Computed values

famatinite (Cu₃SbS₄), manganese replacing antimony, 1-in-4 replacement | GGA-PBEsol | density of states within about 0.4 eV of the Fermi level 0.361 states/eV per atom | spin polarisation near the Fermi level 14.38 % | net spin moment of the cell 1.996 μB | largest spin moment on one atom 2.425 μB
CuRh₃Mg₄ [I4/mmm, No. 139] | SevenNet-0 (machine-learned potential) | formation energy -0.4 eV/atom
Pd₂Ti [I4/mmm, No. 139], indium replacing palladium, 1-in-18 replacement | HSE06 | substitution energy -0.1 eV
GaIn₃N₂As₂ [Cm, No. 8], neutral indium vacancy defect (next to 1 N), vs. pure elements, 48 atoms/cell | N12 (remark: doubtful: it includes the strain energy of another functional's geometry) | formation energy 2.2 eV
Co₂ZrMg [Fm3̄m, No. 225], (110) facet, 8.6 Å thick film | r²SCAN | work function 4.1 eV
α-Bi₂Rh, (010) facet, 6.8 Å thick film | r²SCAN | mean distance to the nearest neighbour 2.653 Å | distance between the film's outermost nuclei 5.324 Å | shortest distance between two atoms 2.622 Å
AlSiS3 [P-31m] | LDA | formation energy -0.9 eV/atom
ZnAg₄Ca₅ [P4/mmm, No. 123], (110) facet, 10.3 Å thick film | SOGGA | work function 2.9 eV
Mo₃NbTi₂ [Amm2, No. 38], (010) facet, 4.4 Å thick film | HISS | work function 4.4 eV
AgEuP [P6₃/mmc, No. 194], neutral phosphorus vacancy defect, supercell of 24 atoms | r²SCAN | density of states within about 0.4 eV of the Fermi level 1.568 states/eV per atom | spin polarisation near the Fermi level 92.92 % | net spin moment of the cell 56.27 μB | largest spin moment on one atom 6.907 μB
Zn₄STe₂Se [Pm, No. 6] | Stillinger-Weber (force field) | bulk modulus 80 GPa
Mg2MnI6 [P-31m], sheet, 2 layers | HISS | largest spin moment on one atom 4.734 μB
Co2Pd6Ni [Fmmm], (100) surface, 7.6 Å film | GGA-PBEsol | work function 5.0 eV
RuNiCaGe₂ [I4̄m2, No. 119], (100) facet, 8.0 Å thick film | HSE06 | density of states within about 0.2 eV of the Fermi level 0.334 states/eV per atom
CdSiAsP [I2₁2₁2₁, No. 24], neutral phosphorus vacancy defect, vs. pure elements, 32 atoms/cell | HSE06 (remark: doubtful: it includes the strain energy of another functional's geometry) | formation energy 3.1 eV
VO [P4/nmm, No. 129] | mBEEF | volume 9 Å³/atom; vs expt.: VO (Fm-3m): volume 8.57 Å³/atom (diffraction)
chalcopyrite AlAgSe₂ [I4̄2d, No. 122], cobalt replacing aluminum, Co doping level: 25% | SCAN+rVV10 | largest spin moment on one atom 2.226 μB
Zn₃BeO₄ [Pmn2₁, No. 31], indium replacing zinc (site 1 of 2), 1-in-12 replacement | PET-OMat-S (machine-learned potential) | substitution energy 1.4 eV
BaUSi2O8 [Cmcm], neutral O vacancy (site 2 of 5), 24-atom cell | r²SCAN | net spin moment of the cell 2 μB
AlGa₂InIrCa [Pmma, No. 51], (001) facet, 7.1 Å thick film | HSE06 (remark: doubtful: it includes the strain energy of another functional's geometry) | surface energy 1.1 J/m2
Fe₂Te [P3̄m1, No. 164] | r2SCAN+rVV10 (remark: doubtful) | bulk modulus 41 GPa
Zr₃HfSe₄Te₄ [Cm, No. 8] | optB88-vdW | formation energy -1.2 eV/atom
K₂BF₆ [Cm, No. 8] | TM (remark: doubtful: it includes the strain energy of another functional's geometry) | formation energy -2.6 eV/atom
Ga₂NP [Pmc2₁, No. 26], (110) facet, 9.1 Å thick film | r2SCAN+D3(BJ)-ATM | ionization energy 5.5 eV